DFT results

hafnium germanate in I4₁/amd
functional: LDA
volume: 11 Å³/atom
measured: HfGeO4 (I41/a): volume = 10.34 Å³/atom (diffraction)

Ba₄SbTe₂Cl in I4/mmm
functional: HSE06
volume: 42 Å³/atom

CdI2-type silicon(IV) sulfide in P3̄m1, -0.5% uniaxial strain along [11-20]
functional: PET-OMat-S+D3(BJ) (machine-learned potential)
volume: 18 Å³/atom
measured: unstrained SiS2 (I-42d): volume = 21.34 Å³/atom (diffraction)

NiRh₂LaB in P4/mmm
functional: r2SCAN-L
volume: 15 Å³/atom